Computed values

| formula | symmetry | system | method | remark | result | experiment |
|---|---|---|---|---|---|---|
| NaGaS2 | I-42d | - | SCAN0 | - | theoretical Eg (direct) 4.783 eV | - |
| C2H5Cl | P2_1/c | at p = 3 GPa | TASK | - | theoretical Eg (direct) 6.842 eV | - |
| Ti4Se5S3 | Pm | in the unit cell of Hf4Se5S3 | HSE06+D3(BJ) | - | theoretical Eg (direct) 0.744 eV | - |
| C12H9NOS2 | P2_1/c | at p = 1 GPa | rVV10 | doubtful: the cell isn't fully relaxed | theoretical Eg (direct) 2.408 eV | - |
| ε-iron monosilicide | - | - | DFT (r2SCAN) | - | theoretical Eg (direct) 0.324 eV | smallest direct gap 0.08 eV (single crystal, 4.2 K, infrared reflectivity and THz spectroscopy) |
| CdSn4Se5 | I4/m | (001) in-plane biaxial strain of +1.5% | hybrid DFT (HSE06) | - | theoretical Eg (direct) 0.396 eV | - |
| K2Mg2SbBi | P4mm | - | DFT (r2SCAN) | - | theoretical Eg (direct) 1.399 eV | - |
| BaCaGeS4 | P2_1/m | - | hybrid DFT (HSE06) | - | theoretical Eg (direct) 3.688 eV; median energy of optical excitations 7.540 eV | - |
| CdHg3Mg4S2Se6 | Cm | +2% [010] uniaxial strain | DFT (r2SCAN) | - | theoretical Eg (direct) 0.644 eV | - |
| SnZnTe2 | P3m1 | - | B1WC | doubtful | theoretical Eg (direct) 0.679 eV | - |
| Zn3N2 | P63/mmc | - | HSE12 | - | theoretical Eg (direct) 0.972 eV | Zn3N2 (cubic, Ia-3): band gap 1.23 eV (film) |
| Ta3NbO10 | P1 | -1.5% [100] uniaxial strain | hybrid DFT (HSE06) | - | theoretical Eg (direct) 4.615 eV | - |
| MoS3 (molybdenum trisulfide) | Pnma | - | B3LYP | - | theoretical Eg (direct) 2.314 eV | - |
| NaCd2InS4 | Cm | on the lattice of AgCd2InS4 | HSE12 | - | theoretical Eg (direct) 2.713 eV; median energy of optical excitations 7.479 eV | - |
| Hg2Cd2SeTe3 | P3m1 | - | hybrid DFT (HSE06) | - | theoretical Eg (direct) 0.257 eV | - |
| 3R-copper gallium oxide | - | - | evGW0@PBEsol | - | theoretical Eg (direct) 3.380 eV | CuGaO2 (Pna21): band gap 1.47 eV (powder, diffuse reflectance absorption edge) |
| BaLaAlO4 | I4mm | - | hybrid DFT (HSE06) | - | theoretical Eg (direct) 4.378 eV | - |
| Al3GaO4 | C2 | (001) in-plane biaxial strain of +2% | HSE12 | - | theoretical Eg (direct) 4.061 eV; median energy of optical excitations 8.444 eV | - |
| xenotime-type lutetium arsenate | - | - | hybrid DFT (HSE06) | - | theoretical Eg (direct) 5.912 eV; median energy of optical excitations 12.45 eV | - |
| SrAsH | R3m | (0001) in-plane biaxial strain of +0.75% | hybrid DFT (HSE06) | - | theoretical Eg (direct) 2.430 eV; hole effective mass mh* harmonically averaged over directions 0.273 mₑ; median energy of optical excitations 5.300 eV; energy difference ΔE with respect to the unstrained lattice 0.517 meV per atom; direction-averaged in-plane stress σip (positive for tension) 0.545 GPa | - |
| KAgO2 | Cmcm | - | r2SCAN0 | - | theoretical Eg (direct) 3.963 eV | - |
| RaAgSF | P4/nmm | - | hybrid DFT (HSE06) | - | theoretical Eg (direct) 2.279 eV | - |
| Rb3NaAu2P2 | Pm | - | r2SCANh | - | theoretical Eg (direct) 1.552 eV | - |
| CaSbO3 | C2/m | in the unit cell of SrSbO3 | DSH | - | theoretical Eg (direct) 3.499 eV | - |
| K2NaNF6 | Fm-3m | - | DFT (PBEsol) | - | theoretical Eg (direct) 2.983 eV | - |
| Lu2O3 (lutetium oxide) | Cmcm | (010) in-plane biaxial strain of -2% | DFT (PBEsol) | - | theoretical Eg (direct) 2.291 eV | unstrained Lu2O3 (Ia-3): band gap 5.5 eV (optical edge) |
| BaTi2O5 (barium dititanate) | Pnma | (100) biaxial strain, ε∥ = +1.5%, ε⊥ = 0 | B3PW91 | - | theoretical Eg (direct) 4.925 eV | - |
| Ca3Mg6Sb2NAs3 | P31m | - | evGW0@r2SCAN | - | theoretical Eg (direct) 2.438 eV | - |
| C16H11BrO | P1 | - | r2SCAN+rVV10 | - | theoretical Eg (direct) 2.353 eV | - |
| C6H10Cl4N4Sn | P-1 | at p = 1.5 GPa | DD-RSH-CAM | - | theoretical Eg (direct) 3.672 eV | - |
| C8H8O2Te2 | P-1 | - | N12-SX | - | theoretical Eg (direct) 1.258 eV | - |
| ZnCdSn4O6 | Pm | - | mBJ | - | theoretical Eg (direct) 1.984 eV | - |